## hexagonal Li3P [No. 194], under biaxial strain of +2% in the (0001) plane
revPBE+D3(BJ) results
atomic volume: 13.5 Å³ per atom
experimental value: unstrained Li3P (P63/mmc): volume 14.63 Å³/atom (167 K, diffraction)

## Ge2SeTe [No. 166]
SevenNet-l3i5 (machine-learned potential) results
atomic volume: 24.9 Å³ per atom

## Si2CGe [No. 115], uniaxial strain ∥ [110]: -1%
DFT-r2SCAN results
atomic volume: 15.0 Å³ per atom

## Mo4Te3 [No. 166]
DFT-PBE results
atomic volume: 20.1 Å³ per atom

## VTi2CN2 [No. 5], ordered, space group C2
DFT-PBEsol results
atomic volume: 9.2 Å³ per atom

## NiMnC2O6 [No. 148]
PET-OMat-S (machine-learned potential) results
atomic volume: 10.0 Å³ per atom

## SnSiO4 [P-421m], -0.75% biaxial strain in the (001) plane
rigid-ion Morse (force field) results
atomic volume: 10.0 Å³ per atom

## CsMnI3 [P63/mmc], +2% biaxial strain in the (0001) plane
DFT-PBE results
atomic volume: 43.8 Å³ per atom
experimental value: unstrained CsMnI3 (P63/mmc): volume 40.42 Å³/atom (diffraction)

## SiGe [P63/mmc]
PET-OMat-S (machine-learned potential) results
atomic volume: 18.4 Å³ per atom

## GaPtLi2 [No. 216], under biaxial strain of +1.5% in the (110) plane
SevenNet-l3i5 (machine-learned potential) results
atomic volume: 14.2 Å³ per atom
experimental value: unstrained GaPtLi2 (F-43m): volume 13.97 Å³/atom (diffraction)

## brookite TiO2
Buckingham (force field) results
atomic volume: 10.6 Å³ per atom
experimental value: volume 10.72 Å³/atom (diffraction)

## KH2PO3Te [Cm], +2.4% uniaxial strain along [010]
DFT-PBEsol results
atomic volume: 16.4 Å³ per atom